At the HSE06 level, O3 Si2 Te1 (Ima2) shows a calculated energy gap of 4.24 eV.
At the r²SCAN+D4 level, CuHgSCl (Pmma) shows a minimum VB1–VB2 splitting over states near the VBM of 0.00 eV, a lowest hole effective mass in any crystal direction of 0.42 m₀, a hole effective mass in the heaviest direction of 16.69 m₀, an energy separation to the next band at the valence band maximum of 0.05 eV, an in-plane m*_h,max/m*_h,min of 11.4 and a lightest in-plane hole effective mass of 0.42 m₀.
According to PET-MAD, harmonic (on a structure that the potential relaxed and DFT didn't), Be1 H2 Ir1 La1 (P6_3/mmc) (element: H) has a MLIP-predicted lowest ω_opt(Γ) (< 0 if imaginary) of 72 cm-1, a ML-potential frequency of the top Gamma-point phonon excluding the LO shift of 1900 cm-1, a minimum phonon frequency over cell-doubling q-points with a machine-learned interatomic potential (negative values denote imaginary frequencies) of 37 cm-1, an imaginary soft-mode frequency from an ML potential (most negative value, 0 if none) of 0 cm-1, a phonon ω_max (MLIP) of 1901 cm-1 and a MLIP-predicted mean phonon wavenumber of 584 cm-1.
At the r²SCAN level, Ag1 K2 Mg3 Sb3 (P-6) shows a calculated minimum vertical gap between the valence and conduction bands of 0.64 eV.
According to HSE06, MgZnGeSe4 (I-4) has a calculated minimum vertical gap between the valence and conduction bands of 2.89 eV.
According to r²SCAN, TiPdAu2 (Pmmn) has a D_calc of 14.10 g cm⁻³, an energy above the convex hull of competing phases of -4 meV atom⁻¹, a cohesive energy of 4.37 eV atom⁻¹ and a total DOS at the Fermi energy of 0.37 per eV per atom.
At the PBEsol level, Cs1 Cu2 S2 (I4/mmm) shows an electrical resistivity at 300 K of 45.0 μΩ cm.
According to an independent-particle absorption spectrum (r²SCAN, shifted to G0W0's gap), Sc2 Se4 Zn1 (Pnma) (gap: G0W0, wavelength: 589, thickness: 500) has a calculated offset of the absorption edge above E_g of 0.43 eV, a real refractive index (589 nm) of 2.85 and a 589 nm birefringence of 0.008.
At the r²SCAN level, Li5 Pt1 Sr1 (P4/mmm) shows a cell volume per atom of 21.9 Å³/atom.
At the HSE06 level, Cl1 N1 Zn2 (I-42d) shows a calculated minimum vertical gap between the valence and conduction bands of 3.17 eV. Experimentally, Cl1 N1 Zn2 (Pna21) has a band gap of 3.21 eV.
At the a calculation of effective masses (r²SCAN on HSE06+D3's structure, without spin-orbit coupling) level, I1 Sb1 Se1 (Pnma) shows a lowest hole effective mass in any crystal direction of 0.75 m₀, a hole effective mass in the heaviest direction of 1.22 m₀, an energy separation to the next band at the valence band maximum of 0.08 eV, a smallest vertical gap to the next band up among states near the conduction band edge of 0.00 eV, a minimum VB1–VB2 splitting over states near the VBM of 0.00 eV and a r2SCAN limited electron DOS effective mass of 0.92 m₀.
According to PBEsol, P1 Ta1 V1 (Pnma) (wavelength: 450, thickness: 10) has a lowest of the three principal plasma energies of 3.77 eV, a R(450 nm) of 54 %, a quasi-static Q_LSPR (−ε_1/ε_2) at 450 nm of 0.00, a CIELAB L* of 78, a CIELAB a* of 3 and a color coordinate b* of 0.00.
According to BEEF-vdW, Ac3 Ir2 Ru1 Sn3 (P-62m) has a cell volume per atom of 25.3 Å³/atom.
According to r²SCAN, rock-salt ZrS has a calculated energy gap of 0.00 eV. As measured, ZrS (Fm-3m) has a band gap of 0 eV (NaCl type, a metal, no gap).
At the r²SCAN+rVV10 level, P1 Pa1 S1 (P2_1/c) shows a ΔH_f of -1.42 eV atom⁻¹.
At the r²SCAN level, BiAuO3 (Pnma) shows a D_calc of 9.24 g cm⁻³ and a cohesive energy of 3.60 eV atom⁻¹.
According to HSE06, Ba3 O1 Sn1 (Imma) has a ΔH_f of -1.50 eV atom⁻¹.
At the PBEsol level, ThCr2Si2-type SrCo2Si2 shows an electrical resistivity at 300 K of 18.1 μΩ cm.
At the r²SCAN level, Cd1 Ge1 Mg1 Se4 (I-4) shows a cell volume per atom of 26.8 Å³/atom.
At the r²SCAN+rVV10 level, cubic perovskite RbPbF3 (Pm-3m) shows a net spin moment of 0.00 μB per atom.
At the the Bethe-Salpeter equation (on r²SCAN's bands, from G0W0's gap) level, Sr3Ca3P2Cl6 (I213) (gap: G0W0) shows a calculated excitation energy of the lowest bright exciton (using the G0W0 quasiparticle gap) of 3.34 eV.
At the r²SCAN level, Li3Cu2Be (C2/m) shows a ΔH_f of 0.04 eV atom⁻¹.
According to HSE06, N2 O1 Sr4 (R-3m) has a calculated energy gap of 0.00 eV.
According to r²SCAN+rVV10, from the Fermi surface, K1 Mo3 O9 (C2/m) has a mean plasma energy ħω_p of 1.59 eV.